Calculated properties

With LDA, we obtain for PbSnP2 [P3m1, no. 156] a V/N of 29.5 Å3/atom.
Calculations on W3MoSe4Te4 [Pmm2, no. 25] (-1% [001] uniaxial strain) with rev-vdW-DF2 yield an electron band mass of 0.58 m_e.
Calculations on PtAgCuAl [Pmmm, no. 47] (-0.8% [010] uniaxial strain) with EAM (force field) (remark: doubtful: it relaxed to a cell whose proportions differ from the given one's by over 8%) yield an E_strained − E_unstrained of 0.279 meV per atom and a σ_uniaxial (tensile > 0) of -0.758 GPa.
Calculations on CsCdClI2 [Pmmm, no. 47] ((010) plane strained biaxially by -1%) with LDA (remark: doubtful) yield an electron band mass of 0.41 m_e.
Calculations on SrCd2As2 [P-3m1, no. 164] with r²SCAN yield a V/N of 26.0 Å3/atom.
Calculations on AuBiCl4 [C2/m] with PBEsol (remark: doubtful) yield a directionally averaged hole effective mass (harmonic mean) of 1.721 m_e.
With PBEsol, we obtain for Li2TaNbSe6 [R3, no. 146] an electron band mass of 0.38 m_e.
With PBEsol, we obtain for BaSrZrSnO6 [F-43m] (+1.5% uniaxial strain along [001]) a V/N of 14.1 Å3/atom.
With RPBE, we obtain for Cd4SSe3 [Cm, no. 8] (+2% [010] uniaxial strain) an electron band mass of 0.09 m_e.
With PBE, we obtain for Hf3ZrO8 [Pmm2, no. 25] ((100) plane strained biaxially by -1.2%) a lattice parameter along the a axis of 3.632 Å, a lattice parameter b of 7.108 Å, a c of 5.179 Å, a D_calc of 9.374 g/cc, an average nearest-neighbor distance ⟨dNN⟩ of 2.066 Å and a shortest bond length from Zr to its first coordination sphere of 2.068 Å.
With PBEsol, we obtain for CoFe3 [P4/mmm, no. 123] ((001) plane strained biaxially by +0.75%) a density of states N(E) averaged over approximately EF ± 0.2 eV of 0.639 states/eV per atom, an average Fermi velocity of 3.235 10⁵ m/s, a DOS spin polarization near EF of -3.40 %, a largest local spin magnetic moment μ_spin of 2.537 μB, an E_strained − E_unstrained of 0.916 meV per atom and a mean in-plane normal stress in the tension-positive convention of 1.921 GPa.
Measurements on unstrained SiO2 (C2221) find a volume of 15.08 Å³/atom (diffraction). With LAK, we obtain for SiO2 [C222_1, no. 20] (+2% [001] uniaxial strain) a V/N of 14.9 Å3/atom.
Calculations on MnPdCoCu5 [Pmm2, no. 25] with PW91 yield a magnetization M of 0.68 Bohr magnetons per atom.
Experimentally, Si (phase not stated) has a hole mass of 0.16 m_e (smallest effective mass). With rSCAN, we obtain for 4H-Si a directionally averaged hole effective mass (harmonic mean) of 0.270 m_e.
With PBE, we obtain for WMo3N4 [P-6m2] an elastic modulus C33 of 730.9 GPa and an elastic modulus C44 of 215.3 GPa.
Calculations on Ba3Ti2ZrO9 [Cmmm, no. 65] ((001) plane strained biaxially by -1.6%) with PET-OMat-S+D3(BJ) (machine-learned potential) yield an E_strained − E_unstrained of 7.560 meV per atom and a mean in-plane normal stress in the tension-positive convention of -5.782 GPa.
Calculations on HgZnSe2 [P3m1, no. 156] with SevenNet-l3i5 (machine-learned potential) yield a compression modulus of 48 GPa.
With MACE-MPA-0 (machine-learned potential), we obtain for MgCd4S5 [R3m] a formation energy of -0.80 eV/atom.
With MACE-MPA-0 (machine-learned potential), we obtain for Si3C2Ge [Cm, no. 8] (remark: doubtful: it relaxed to a cell whose proportions differ from the given one's by over 8%) a V/N of 13.3 Å3/atom.
In experiments on PbZr0.5Ti0.5O3 (tetragonal perovskite, mainly c-axis oriented, slight rhombohedral content, P4mm), the static permittivity is 250 (film, along c, 300 K, LCR meter). With PBE, we obtain for Pb2ZrTiO6 [P4mm, no. 99] a static k value of 78.2.
Calculations on Cd2SeTe [P3m1, no. 156] with HSE06 yield a calculated smallest valence-to-conduction band gap at the same k-point of 0.975 eV.
In experiments on ZnF2 (P42/mnm), the volume is 11.56 Å³/atom (293 K, diffraction). Calculations on rutile ZnF2 with PET-OMat-S (machine-learned potential) yield a V/N of 12.2 Å3/atom.
Calculations on Pb4Te3Se [Pm-3m, no. 221] (-1% [110] uniaxial strain) with LDA yield an E_strained − E_unstrained of 0.467 meV per atom and a σ_uniaxial (tensile > 0) of -0.518 GPa.
With PBEsol, we obtain for In4PAs2Sb [Cm, no. 8] a V/N of 28.9 Å3/atom.